Calculated properties

compound & symmetry & case & method & remark & result & experiment \\
\hline
rhombohedral LiNO3 & R-3c, rhombohedral & - & PBE+D3 & - & V/N 9.6 Å^3/atom & - \\
1T-TiTe2 & - & pressurized to 2 GPa & PBE+D3(BJ) & - & ab-plane ρ × λ 14.82 10⁻¹⁶ Ω m²; ρλ along the c-axis 42.62 10⁻¹⁶ Ω m² & - \\
trigonal CdHgSSe & P3m1, trigonal & uniaxial strain ∥ [0001]: -0.8% & Stillinger-Weber (force field) & - & lowest zone-center optical phonon frequency (negative if imaginary) 64.92 1/cm & - \\
tetragonal YNbO4 (yttrium niobium oxide) & P-4m2, tetragonal & pressurized to 12 GPa & DFT (PBE) & doubtful & harmonic average of the effective mass of holes over crystal directions 1.437 m_0 & - \\
orthorhombic CrMnTe2 (chromium manganese telluride) & Pmma, orthorhombic & Pmma before structural optimization & HSEsol & - & calculated energy band gap 0.00 eV & - \\
Cu2ZnTiS4 & I-42m & - & PET-MAD-S 1.6 (machine-learned potential) & - & lowest zone-center optical phonon frequency (negative if imaginary) 72.67 1/cm & - \\
α-GeSe & Pnma, orthorhombic & - & rev-vdW-DF2 & - & m_e* 0.25 m_0 & - \\
orthorhombic SnHf3O8 (tin hafnium oxide) & Immm, orthorhombic & fixed SnGe3O8 cell & HSE06@PBE & - & calculated energy band gap 5.66 eV & - \\
ZnAl2S4 & Fd-3m & - & LDA (VWN) & - & calculated energy band gap 2.30 eV & band gap = 3.42 eV (spinel) \\
fluorite HfH2 & - & - & DFT (PBEsol) & - & V/N 8.5 Å^3/atom & HfH2 (I4/mmm): volume = 8.77 Å³/atom (diffraction) \\
CoF3 & R-3c & +3.6% shear strain between [11-20] and [0001] & DFT (PBEsol) & - & mean density of states in a window of roughly ±0.2 eV centred on E_F 0.936 states/eV per atom; spin polarisation of the electronic states near the Fermi level -58.55 %; largest local spin magnetic moment μ_spin 1.725 μ_B; stress in shear 2.528 GPa & unstrained CoF3 (rhombohedral VF3 type, R-3c): ordered moment = 4.4 μB (for Co, neutron diffraction) \\
orthorhombic HfTa3CN3 & Amm2, orthorhombic & - & r2SCAN meta-GGA & - & enthalpy of formation -1.18 eV per atom & - \\
trigonal Hf2TiSe4Te2 & P3m1, trigonal & +2.4% (0001) biaxial strain, out-of-plane dimension fixed & r2SCAN+D3(BJ) & - & strain energy per atom 11.19 meV per atom; average of the two in-plane principal stresses (tension taken as positive) 2.803 GPa & - \\
orthorhombic PdAuSn8 intermetallic & C222, orthorhombic & (100) biaxial strain, ε = +1.5% & r2SCAN meta-GGA & - & a 6.412 angstrom; unit-cell parameter b 12.02 angstrom; cell parameter along the c axis 6.554 angstrom; mass per unit volume 8.239 g/cm^3; average distance from each atom to its closest neighbor 2.828 angstrom; shortest Pd nearest-neighbour distance 2.803 angstrom & - \\
tetragonal TaMo intermetallic & P4/nmm, tetragonal & - & DFT (PBE) & - & mean density of states in a window of roughly ±0.2 eV centred on E_F 0.603 states/eV per atom; average v_F 7.064 10⁵ m/s; Drude ħω_p (rms average over x, y and z) 7.300 eV; Drude plasma frequency for light polarized in the basal plane 7.461 eV; c-axis Drude plasma frequency 6.968 eV; direction-averaged ρλ 7.362 10⁻¹⁶ Ω m² & - \\
trigonal FeCoO2 (iron cobalt oxide) & P3m1, trigonal & uniaxial strain ∥ [0001]: +1.5% & optB86b-vdW & - & mean density of states in a window of roughly ±0.4 eV centred on E_F 1.119 states/eV per atom; spin polarisation of the electronic states near the Fermi level -66.81 %; largest local spin magnetic moment μ_spin 3.620 μ_B & - \\
Ga8Te2Se5S & P3m1 & - & PBE+D3(BJ) & - & enthalpy of formation -0.50 eV per atom & - \\
hexagonal NbCu intermetallic & P-6m2, hexagonal & - & DFT-LDA & - & enthalpy of formation 0.25 eV per atom & - \\
tetragonal La2CuS4 (lanthanum copper sulfide) & I4/mmm, tetragonal & - & DFT (PBE) & doubtful: it includes the strain energy of another functional's geometry & enthalpy of formation -1.54 eV per atom & - \\
tetragonal SrTiO3 & I4/mcm, tetragonal & - & DFT (PBEsol) & doubtful & lowest zone-center optical phonon frequency (negative if imaginary) -48.98 1/cm & - \\
tetragonal SrPbZr2O6 (strontium lead zirconium oxide) & I-42m, tetragonal & uniaxial strain ∥ [100]: +3% & DFT (PBEsol) & - & cell parameter along the c axis 8.305 angstrom; mass per unit volume 6.778 g/cm^3; average distance from each atom to its closest neighbor 2.195 angstrom; shortest O nearest-neighbour distance 2.076 angstrom; largest O–ligand distance in the first coordination shell 2.112 angstrom; mean transverse normal strain -0.759 % & - \\
monoclinic HfPtSe4 (hafnium platinum selenide) & P2/m, monoclinic & - & GW (G0W0@PBE) & - & calculated energy band gap 0.62 eV & - \\
tetragonal NiCuAl2 intermetallic & P4/mmm, tetragonal & - & DFT-LDA & - & mean density of states in a window of roughly ±0.2 eV centred on E_F 0.237 states/eV per atom; average v_F 9.060 10⁵ m/s & - \\
orthorhombic MnPO4 & Cmcm, orthorhombic & (001) biaxial strain, ε = +2% & DFT (PBE) & - & magnetization M 0.67 μ_B/atom & - \\